Computed values

When GeSe (Pnma) is measured, the electron affinity is 4.27 eV (ionisation energy less the band gap). Within rSCAN, a sheet of orthorhombic GeSe (3 layers) is found to have an electron affinity (EA) of 3.68 eV.
In the lab, the (110) surface of AlSb (F-43m) shows an electron affinity of 3.6 eV ((110) face, photoelectric threshold minus the band gap). the zinc-blende AlSb(110) surface (19.5 Å film) was studied in DFT (LDA), where its electron affinity (EA) equals 4.44 eV.
Measurements on SnS2 (P-3m1) find an electron affinity of 4.16 eV (single crystal, 300 K, slight surface contamination, possible band bending, XPS and IPES). Within PBE+D3(BJ), a sheet of berndtite (SnS2) (P-3m1) (3 layers) is found to have an electron affinity (EA) of 5.18 eV.
Within PBE+rVV10L, the Lu1 N1(001) surface (Fm-3m) (4.7 Å film) is found to have an electron affinity (EA) of 2.36 eV.
Within WC, the La1 Nb1 O8 Si2(100) surface (I-4m2) (10.4 Å film) is found to have an electron affinity (EA) of 4.59 eV.
the Mg1 O2 Zn1(11-20) surface (P3m1) (6.6 Å film) was studied in PBE+D3, where its electron affinity (EA) equals 3.23 eV.
Within DFT-PBEsol, the C1 Cd1 Si1 Te1(11-20) surface (P3m1) (3.9 Å film) is found to have an electron affinity (EA) of 3.84 eV.
the Au2 Ge1 K2 Se4(001) surface (Fddd) (11.8 Å film) was studied in DFT-PBE, where its electron affinity (EA) equals 3.44 eV.
Within optB88-vdW, a sheet of Bi2 C6 P1 V3 (remark: doubtful) is found to have an electron affinity (EA) of 5.48 eV.
A sheet of Ag1 Cu1 I2 (P21/m) (1 layer) was studied in revPBE+D3, where its electron affinity (EA) equals 2.82 eV.
Within PBE+D3(BJ), a sheet of 3R-MoSSe (R3m) (3 layers) (remark: doubtful) is found to have an electron affinity (EA) of 5.45 eV.
The (11-20) surface of InGaAlP3 (P3m1) (4.0 Å film) was studied in HSE06@PBE, where its electron affinity (EA) equals 3.42 eV.
Within PBEsol+D3, a sheet of Hg1 S3 Sb1 is found to have an electron affinity (EA) of 4.77 eV.
The (100) surface of Ga3Al2Sb5 (Imm2) (4.3 Å film) was studied in DFT-PBEsol, where its electron affinity (EA) equals 3.85 eV.
Within DFT-r2SCAN, the In1 N4 Sc1 Y2(100) surface (I-4m2) (9.6 Å film) is found to have an electron affinity (EA) of 2.12 eV.
Within DFT-r2SCAN, the Ca1 Ge1 Si1(11-20) surface (R3m) (9.7 Å film) is found to have an electron affinity (EA) of 3.15 eV.